Computed values

When ZnSnSbP (Cc) is calculated with r²SCAN and r²SCAN+rVV10, the static permittivity is 16.0.
When Mg2TeS (I-42d) is calculated with r²SCAN and r²SCAN+rVV10, the static permittivity is 7.1.
We ran r2SCAN on TlPO3 (P21/c) and found that its static permittivity is 14.2.
As measured, LaOCl (P4/nmm) has a static permittivity of 10.8 (nanostructure, along c). When tetragonal LaOCl (P4/nmm) is calculated with r2SCAN, the static permittivity is 15.2.